Experiment gives unstrained CaSnO3 (Pnma) a band gap of 4.6 eV (powder, diffuse reflectance). At the r2SCAN0 level, CaSnO3 [Cmcm] (+2% uniaxial strain along [100]) shows a calculated energy gap of 5.27 eV.
At the hybrid DFT (HSE06) level, Ta2Nb2Pt [Cm] (+2.4% uniaxial strain along [010]) shows a DOS near EF (about ±0.2 eV) of 0.612 states/eV per atom, an energy difference ΔE with respect to the unstrained lattice of 5.127 meV atom⁻¹ and a σ (uniaxial, tension positive) of 4.114 GPa.
According to MACE-MPA-0 (machine-learned potential), SnIrMnTi [No. 216] has a longitudinal wave speed cL in a polycrystal of 4.279 km/s, a polycrystalline transverse sound velocity of 2.019 km/s and a Debye temperature from elastic constants of 270.6 K.
At the HSE06+D3(BJ) level, TaSn2Se4Te2 [No. 12] shows an atomic volume of 25.5 Å3/atom.
At the DFT-PBEsol level, CuO [No. 131] (-1.2% uniaxial strain along [001]) shows an ab-plane ρ × λ of 15.63 10⁻¹⁶ Ω m², a ρλ figure of merit for c-axis transport of 8.024 10⁻¹⁶ Ω m², an energy difference ΔE with respect to the unstrained lattice of 1.114 meV atom⁻¹ and a σ (uniaxial, tension positive) of -2.842 GPa.
According to HISS, AgCuSrGeS3Se [No. 1] (at 8 GPa) (remark: doubtful: this method may have relaxed the cell to another structure than the given one) has a wavenumber of the lowest-lying optical phonon at the Brillouin zone centre (negative if imaginary) of 24.39 cm^-1.
At the PET-OMat-S (machine-learned potential) level, BiLi2NaBr6 [No. 148] shows a bulk elastic modulus of 13 GPa.
At the DFT-PBEsol level, AgCu2Sn4 [R-3m] (remark: without LO-TO splitting) shows a highest phonon wavenumber at q = 0 (without LO–TO splitting) of 179 cm^-1.